ZrTaSiGe3 (#25), 2/2 SL
functional: BEEF-vdW
density of states within about 0.4 eV of the Fermi energy: 0.527 states/eV per atom

ZrTiS2 (#51), 1/1 SL
functional: PBEsol+DMFT
calculated electronic band gap: 0.0 eV

FeB-type TiSi
functional: SCAN
remark: doubtful: it includes the strain energy of another functional's geometry
formation energy from the elements: -0.8 eV atom⁻¹
experiment: formation enthalpy = -39.2 kcal/mol (orthorhombic)

CuCNS (#186)
functional: r2SCAN
atomic volume: 17 A^3/atom
experiment: CuCNS (Pbca): volume = 16.53 Å³/atom (diffraction)

TaNbMn2Fe2 (#51), 2/2 SL
functional: PBEsol
formation energy from the elements: -0.2 eV atom⁻¹

SbGaSe2Te (R3m)
functional: PET-OMAD-S+D3(BJ) (machine-learned potential)
formation energy from the elements: -0.2 eV atom⁻¹

ScIr2Ge (#139)
functional: r2SCAN
atomic volume: 15 A^3/atom

Zr2NbVC2N2 (#25), 1/1 SL
functional: HSE06
formation energy from the elements: -1.0 eV atom⁻¹

BaGaSnH (#156)
functional: AM05
calculated electronic band gap: 0.2 eV

MoAu3 (I4/mmm)
functional: PBEsol+DMFT
long-time d-shell moment in the paramagnet (maximum over sites): 1.175 Bohr magnetons
maximum equal-time d-shell moment: 2.199 Bohr magnetons
quasiparticle mass renormalization: 2.026

HfO2 (#31)
functional: HLE17
remark: doubtful
directionally averaged hole effective mass (harmonic mean): 2.998 m0

NiPtO4 (#164), 1/1 SL
functional: r²SCAN+rVV10
formation energy from the elements: -0.7 eV atom⁻¹